DFT-LDA run on monoclinic In₂BAlN₄ (space group Pm) finished: calculated smallest direct gap = 0.891 eV
BLYP run on rhombohedral TiMoCN (space group R3m) finished: energy of formation = -0.73 eV per atom
GGA-PBE run on HfPbO4 (space group P-4m2) (remark: doubtful) finished: static permittivity = 59.7
r²SCAN run on tetragonal CdTiCo₆C₂ (space group P4/mmm) (remark: doubtful) finished: density of states within about 0.2 eV of the Fermi level = 0.514 states/eV per atom
r²SCAN run on monoclinic ordered Hf₀.₄Ti₀.₆N (space group C2/m), +1% biaxial strain in the (001) plane finished: lattice constant a = 9.858 Å, lattice constant b = 4.417 Å, lattice constant c = 6.910 Å, density = 8.967 g/cm³, mean distance to the nearest neighbour = 2.148 Å, shortest distance from N to its first shell of neighbours = 2.124 Å
SCAN run on rhombohedral YScN₂ (space group R3̄m) finished: hole mass (harmonic mean over directions) = 0.368 m_e
AM05 run on CaTl2Sn (space group P4/mmm) (remark: doubtful) finished: mean Fermi velocity = 7.075 10⁵ m/s
HSE run on trigonal ordered Ge₀.₃₇₅Si₀.₆₂₅ (space group P3m1), -3% biaxial strain in the (0001) plane finished: calculated smallest direct gap = 1.503 eV
MACE-MPA-0 (machine-learned potential) run on orthorhombic ordered Hf₀.₅Zr₀.₅As₂ (space group Pmn2₁) finished: volume = 19.0 Å³ per atom
GGA-PBE run on orthorhombic WTiC (space group Pna2₁) finished: longest distance from W to its first shell of neighbours = 2.128 Å
GGA-PBEsol run on rocksalt PbSe (space group Fm3̄m), +1.6% biaxial strain in the (110) plane finished: energy relative to the unstrained cell = 4.078 meV/atom, mean in-plane stress, positive in tension = 1.539 GPa
GGA-PBE run on rhombohedral Mn₂TiSnO₆ (space group R3), on the lattice of Mn2ZrSnO6 finished: largest spin moment on one atom = 4.396 μB
GGA-PBEsol run on rhombohedral KPd₂O₃ (space group R3̄m) (remark: doubtful) finished: hole mass (harmonic mean over directions) = 1.029 m_e
GGA-PBEsol run on GeTe, atomically thin sheet finished: mean distance to the nearest neighbour = 2.699 Å, height between the outermost atoms = 3.038 Å, lattice constant a = 4.175 Å, lattice constant b = 4.229 Å, mean distance from the Te site to its 3 nearest neighbours = 2.812 Å
PET-OMAD-S (machine-learned potential) run on W2MoO9 (space group Cmmm), +0.75% biaxial strain in the (001) plane finished: volume = 15.2 Å³ per atom
r²SCAN+SOC run on trigonal Hf₅TiN₆ (space group P3̄m1) (remark: doubtful: it includes the strain energy of another functional's geometry) finished: energy of formation = -1.87 eV per atom
rev-vdW-DF2 run on monoclinic Mn₂Ge₂Se₃Te (space group Pm), -0.8% uniaxial strain along [100] finished: density of states within about 0.2 eV of the Fermi level = 0.283 states/eV per atom, spin polarisation near the Fermi level = -16.18 %, largest spin moment on one atom = 4.256 μB, energy relative to the unstrained cell = 0.273 meV/atom, uniaxial stress, positive in tension = -0.470 GPa
GGA-PBEsol run on tetragonal LaYScAlO₆ (space group I4̄), on the lattice of LaBiScAlO6 finished: mean distance to the nearest neighbour = 2.026 Å, mean distance from the Y site to its 8 nearest neighbours = 2.538 Å
GGA-PBEsol run on hexagonal Ca₃Ag₃P₂As (space group P6̄), -2% uniaxial strain along [1-100] finished: mean transverse strain = 0.526 %
GGA-PBE run on monoclinic YScGa₂O₆ (space group P2₁/c) finished: calculated band gap = 2.33 eV
AM05 run on LiPdGa2 (space group Fm-3m), +2.4% biaxial strain in the (001) plane (remark: without LO-TO splitting) finished: top optical phonon = 376 cm⁻¹
rev-vdW-DF2 run on MnPS3 (space group C2/m), +0.5% biaxial strain in the (001) plane finished: volume = 20.1 Å³ per atom
MACE-MPA-0+D3(BJ) (machine-learned potential) run on cubic InN (space group F4̄3m) finished: volume = 15.8 Å³ per atom [lab value: InN (P63mc): volume = 15.39 Å³/atom (diffraction)]
optB88-vdW run on TaMoS2Se2 (space group Pm) finished: density of states within about 0.2 eV of the Fermi level = 0.544 states/eV per atom
r²SCAN run on orthorhombic W₂C (remark: without LO-TO splitting) finished: top optical phonon = 736 cm⁻¹
MACE-MPA-0 (machine-learned potential) run on tetragonal NbAs (space group I4₁md), on the lattice of NbP finished: shear modulus (Hill average) = 130.5 GPa, Young's modulus (Hill average) = 347.6 GPa, elastic constant C11 = 549.7 GPa, elastic constant C12 = 312.9 GPa, elastic constant C13 = 267.7 GPa, elastic constant C33 = 385.8 GPa
HSE03 run on sulvanite Cu₃NbS₄ (space group P4̄3m) finished: calculated smallest direct gap = 2.948 eV
vdW-DF-C09 run on trigonal ZrSnTe₄ (space group P3̄m1) finished: bulk modulus = 33 GPa
HSE06@PBE run on Sb2O3 (space group Pccn), +4.5% biaxial strain in the (001) plane, other dimensions held finished: calculated smallest direct gap = 3.233 eV [lab value: unstrained Sb2O3 (orthorhombic, Pccn): optical gap = 3.3 eV]
optB88-vdW run on tetragonal SnHfO₄ (space group P4̄2₁m) finished: mean electron mass = 0.41 electron masses
PBE+D3(BJ) run on trigonal ordered Hg₀.₅Zn₀.₅Se (space group P3m1) finished: volume = 25.9 Å³ per atom
r²SCAN run on monoclinic Hf₃Nb₂Mo₃N₈ (space group Pm), +1.5% uniaxial strain along [100] finished: calculated band gap = 0.00 eV